1. MgCaGe (space group F-43m): PBE+D3 calculated direct gap Eg,dir 1.356 eV
2. nickel monosilicide (NiSi) (space group Pmmn), +1.2% (001) biaxial strain: PW91 mean atomic volume 11.9 Å³/atom; vs expt.: unstrained NiSi (Pnma): volume = 12.15 Å³/atom (diffraction)
3. GaIn2Cu3O6 (space group C2/m): r²SCAN calculated Eg 0.81 eV
4. Y2SbTe2S (space group P-3m1): PBE mean atomic volume 27.8 Å³/atom